First-principles data

MACE-MPA-0 (machine-learned potential) gives tetragonal RuTiO4 (space group P-421m) a mean atomic volume of 10.8 Å³ per atom.
GGA-PBEsol predicts that TaNbP2O10 (space group P4mm) has a mean atomic volume of 12.0 Å³ per atom.
MACE-MPA-0 (machine-learned potential) predicts that orthorhombic Ru2TiTa (space group Pmma) has a mean atomic volume of 15.2 Å³ per atom.
GGA-PBEsol gives orthorhombic Ga3AlN2As2 (space group Fmm2) a mean atomic volume of 16.2 Å³ per atom.
MACE-MPA-0 (machine-learned potential) predicts that monoclinic GaB5Sb2As4 (space group Cm) has a mean atomic volume of 16.8 Å³ per atom.
rev-vdW-DF2 predicts that molybdomenite (lead selenite) has a mean atomic volume of 15.9 Å³ per atom. When PbSeO3 (P21/m) is measured, the volume is 15.93 Å³/atom (diffraction).
GGA-PBE gives MgSiO3 (space group C2/m) a mean atomic volume of 9.4 Å³ per atom. As measured, MgSiO3 (Pbca) has a volume of 10.39 Å³/atom (diffraction).
GGA-PBEsol predicts that rhombohedral lanthanum gallate (space group R-3c) has a mean atomic volume of 11.7 Å³ per atom. Experimentally, LaGaO3 (R-3c) has a volume of 11.91 Å³/atom (diffraction).
GGA-PBEsol predicts that MoB4 (space group Immm) has a mean atomic volume of 8.4 Å³ per atom.
SevenNet-l3i5 (machine-learned potential) predicts that MnP-type platinum monogermanide (space group Pnma) has a mean atomic volume of 16.9 Å³ per atom. As measured, PtGe (Pnma) has a volume of 16.08 Å³/atom (diffraction).
PET-MAD-S 1.6 (machine-learned potential) predicts that monoclinic ZrHfCa2Te6 (space group P21/c) has a mean atomic volume of 31.1 Å³ per atom.
GGA-PBEsol predicts that rhombohedral dititanium nitride (space group R-3m) has a mean atomic volume of 12.2 Å³ per atom. As measured, Ti2N (I41/amd) has a volume of 12.58 Å³/atom (diffraction).
r²SCAN+D3(BJ)-ATM gives tetragonal CdTeMoO6 (space group P-421m) a mean atomic volume of 14.0 Å³ per atom. Experimentally, CdTeMoO6 (P-421m) has a volume of 14.07 Å³/atom (293 K, diffraction).
PET-OMat-S (machine-learned potential) gives trigonal Sn3SiGe2C2 (space group P3m1) a mean atomic volume of 20.6 Å³ per atom.
GFN1-xTB (tight binding) predicts that alpha-tin (space group Fd-3m) has a mean atomic volume of 34.4 Å³ per atom. When it is measured, the volume is 34.19 Å³/atom (diffraction).
EAM (force field) gives L12 FeNi3 (space group Pm-3m) a mean atomic volume of 11.1 Å³ per atom. When it is measured, the volume is 11.14 Å³/atom (diffraction).
PET-OMAD-S (machine-learned potential) gives Sn4Ge2PbSi (space group Pm) a mean atomic volume of 30.3 Å³ per atom.
r²SCAN predicts that HfGeSi2O8 (space group P21) has a mean atomic volume of 17.7 Å³ per atom.
PBE+D3 predicts that alpha-SnO (space group P4/nmm) has a mean atomic volume of 18.4 Å³ per atom. As measured, it has a volume of 17.46 Å³/atom (diffraction).
PET-OMat-S (machine-learned potential) gives monoclinic AlB3P2Sb2 (space group Pm) a mean atomic volume of 17.0 Å³ per atom.
GGA-PBEsol gives monoclinic ZnMgSi2O6 (space group Cm) a mean atomic volume of 9.5 Å³ per atom.
PET-OMat-S (machine-learned potential) predicts that orthorhombic AlInSc3N5 (space group Imm2) has a mean atomic volume of 11.3 Å³ per atom.
GGA-PBEsol predicts that tetragonal titanium orthosilicate (space group I-4) has a mean atomic volume of 20.6 Å³ per atom.
PET-OMat-S (machine-learned potential) gives orthorhombic CdAs (space group Pbca) a mean atomic volume of 24.9 Å³ per atom.